Calculated properties

La2NiHfO6 [P21/c] | r²SCAN+U+rVV10 | maximum on-site magnetic moment 1.71 μ_B | volume magnetization μ_0M 0.00 T | min(E_non-FM) − E_FM -4 meV per magnetic atom
monoclinic Ni3Mn2Mo3N8 [Cm] | DFT (r2SCAN) | maximum on-site magnetic moment 3.54 μ_B | volume magnetization μ_0M 0.00 T | magnitude of the spin polarization at the Fermi level 0.00 % | min(E_non-FM) − E_FM -110 meV per magnetic atom
monoclinic MoGa31Sn8Sb16Te7I [Cm] | r²SCAN+rVV10 (remark: the magnetic order is undecided) | maximum on-site magnetic moment 2.50 μ_B | volume magnetization μ_0M 0.00 T | magnitude of the spin polarization at the Fermi level 0.00 % | min(E_non-FM) − E_FM -3 meV per magnetic atom
trigonal Cs3VMo2(SO4)6 [P-3] | r²SCAN+U (remark: the magnetic order is undecided) | maximum on-site magnetic moment 1.80 μ_B | volume magnetization μ_0M 0.16 T | min(E_non-FM) − E_FM 0.0 meV per magnetic atom
double perovskite La2NiPtO6 | hybrid DFT (HSE06) | maximum on-site magnetic moment 1.69 μ_B | volume magnetization μ_0M 0.00 T | min(E_non-FM) − E_FM -4 meV per magnetic atom
orthorhombic Mn2CoGa [Imm2] | DFT (r2SCAN) (remark: the magnetic order is undecided) | maximum on-site magnetic moment 3.54 μ_B | volume magnetization μ_0M 0.00 T | magnitude of the spin polarization at the Fermi level 0.00 % | min(E_non-FM) − E_FM -98 meV per magnetic atom; vs experimental value: Mn2CoGa (F-43m): saturation moment per atom 0.5125 μB (polycrystal, 5 K, SQUID VSM magnetisation)
tetragonal Ti5CuAu2 [P4/mmm] | DFT (r2SCAN) (remark: the magnetic order is undecided) | maximum on-site magnetic moment 0.79 μ_B | volume magnetization μ_0M 0.00 T | magnitude of the spin polarization at the Fermi level 0.00 % | min(E_non-FM) − E_FM -1 meV per magnetic atom
cubic Fe8Co16Sn7P [Fm-3m] | DFT (r2SCAN) | maximum on-site magnetic moment 3.24 μ_B | volume magnetization μ_0M 1.37 T | magnitude of the spin polarization at the Fermi level 88 % | min(E_non-FM) − E_FM 83 meV per magnetic atom
triclinic CaY6TcSi8O28 [P1] | DFT (r2SCAN) (remark: the magnetic order is undecided) | maximum on-site magnetic moment 1.74 μ_B
LiCoMnO4 [P4122] | r²SCANh (remark: the magnetic order is undecided) | maximum on-site magnetic moment 2.59 μ_B | volume magnetization μ_0M 0.55 T | min(E_non-FM) − E_FM 1 meV per magnetic atom
hexagonal MnCo6B3 [P6_3mc] | DFT (r2SCAN) | maximum on-site magnetic moment 2.92 μ_B | volume magnetization μ_0M 1.41 T | magnitude of the spin polarization at the Fermi level 39 % | min(E_non-FM) − E_FM 61 meV per magnetic atom
monoclinic LuWO4 [P2/c] | r²SCAN+U+rVV10 | maximum on-site magnetic moment 0.39 μ_B | volume magnetization μ_0M 0.00 T | min(E_non-FM) − E_FM -2 meV per magnetic atom
NaGdGe38Te8Se32 [P1] | DFT (r2SCAN) (remark: the magnetic order is undecided) | maximum on-site magnetic moment 7.00 μ_B | volume magnetization μ_0M 0.04 T | min(E_non-FM) − E_FM 0.0 meV per magnetic atom
hexagonal La2Si [P-62m] | DFT (r2SCAN) | maximum on-site magnetic moment 0.27 μ_B | volume magnetization μ_0M 0.00 T | magnitude of the spin polarization at the Fermi level 0.00 % | min(E_non-FM) − E_FM -12 meV per magnetic atom
perovskite GdCrO3 | BEEF-vdW (remark: the magnetic order is undecided) | maximum on-site magnetic moment 6.81 μ_B | volume magnetization μ_0M 0.00 T | min(E_non-FM) − E_FM -37 meV per magnetic atom
tetragonal MnFe3BAs2 [P4_2/m] | DFT (r2SCAN) | maximum on-site magnetic moment 3.00 μ_B | volume magnetization μ_0M 1.34 T | magnitude of the spin polarization at the Fermi level 32 % | min(E_non-FM) − E_FM 62 meV per magnetic atom
hexagonal La5Sn3Se [P6_3/mcm] | r²SCAN+rVV10 | maximum on-site magnetic moment 0.17 μ_B | volume magnetization μ_0M 0.04 T | magnitude of the spin polarization at the Fermi level 76 % | min(E_non-FM) − E_FM 13 meV per magnetic atom
tetragonal OsW11O36 [P4mm] | hybrid DFT (HSE06) (remark: the magnetic order is undecided) | maximum on-site magnetic moment 0.64 μ_B | volume magnetization μ_0M 0.04 T
orthorhombic Ca3Cu12NiO16 [Fmm2] | hybrid DFT (HSE06) | maximum on-site magnetic moment 0.68 μ_B | volume magnetization μ_0M 0.00 T | min(E_non-FM) − E_FM -43 meV per magnetic atom
rhombohedral Co3Ge2S2 [R-3m] | DFT (r2SCAN) | maximum on-site magnetic moment 0.41 μ_B | volume magnetization μ_0M 0.12 T | magnitude of the spin polarization at the Fermi level 100 % | min(E_non-FM) − E_FM 18 meV per magnetic atom
TiCo2Ni [P4/mmm] | DFT (r2SCAN) | maximum on-site magnetic moment 1.36 μ_B | volume magnetization μ_0M 0.46 T | magnitude of the spin polarization at the Fermi level 88 %
orthorhombic Co4Ni5Zn [Cmmm] | DFT (r2SCAN) | maximum on-site magnetic moment 2.00 μ_B | volume magnetization μ_0M 1.10 T | magnitude of the spin polarization at the Fermi level 53 % | min(E_non-FM) − E_FM 14.3 meV per magnetic atom
orthorhombic Ni2Ge2Se3S [Fmm2] | DFT (r2SCAN) | maximum on-site magnetic moment 0.30 μ_B | volume magnetization μ_0M 0.00 T | magnitude of the spin polarization at the Fermi level 0.00 % | min(E_non-FM) − E_FM -4 meV per magnetic atom
tetragonal Ca(O2)2 [I4/mmm] | DFT (r2SCAN) | maximum on-site magnetic moment 0.34 μ_B | volume magnetization μ_0M 0.36 T | magnitude of the spin polarization at the Fermi level 100 % | min(E_non-FM) − E_FM 5 meV per magnetic atom
monoclinic Sr2NiF6 [P2_1/c] | r²SCAN+U+rVV10 (remark: the magnetic order is undecided) | maximum on-site magnetic moment 1.75 μ_B | volume magnetization μ_0M 0.20 T | min(E_non-FM) − E_FM 0.0 meV per magnetic atom
HP-(VO)2P2O7 | DFT (r2SCAN) | maximum on-site magnetic moment 0.71 μ_B | volume magnetization μ_0M 0.00 T | min(E_non-FM) − E_FM -8 meV per magnetic atom
hexagonal Nb14CoAl6C7 [P6_3/m] | DFT (r2SCAN) (remark: the magnetic order is undecided) | maximum on-site magnetic moment 1.99 μ_B | volume magnetization μ_0M 0.00 T | magnitude of the spin polarization at the Fermi level 0.00 % | min(E_non-FM) − E_FM 0.0 meV per magnetic atom
orthorhombic TaCoAl [Imma] | DFT (r2SCAN) (remark: the magnetic order is undecided) | maximum on-site magnetic moment 1.32 μ_B | volume magnetization μ_0M 0.39 T | magnitude of the spin polarization at the Fermi level 20 % | min(E_non-FM) − E_FM 4 meV per magnetic atom
orthorhombic TiMn6Al5 [Immm] | DFT (r2SCAN) | maximum on-site magnetic moment 3.37 μ_B | volume magnetization μ_0M 1.24 T | magnitude of the spin polarization at the Fermi level 33 % | min(E_non-FM) − E_FM 40 meV per magnetic atom
triclinic Ca3N4 [P-1] | DFT (r2SCAN) | maximum on-site magnetic moment 0.26 μ_B | volume magnetization μ_0M 0.00 T | min(E_non-FM) − E_FM -28 meV per magnetic atom
hexagonal V5Ga3O [P6_3/mcm] | DFT (r2SCAN) | maximum on-site magnetic moment 1.26 μ_B | volume magnetization μ_0M 0.00 T | magnitude of the spin polarization at the Fermi level 0.00 % | min(E_non-FM) − E_FM -41 meV per magnetic atom
trigonal HfZrN [P3m1] | DFT (r2SCAN) | maximum on-site magnetic moment 0.04 μ_B | volume magnetization μ_0M 0.05 T | magnitude of the spin polarization at the Fermi level 14 %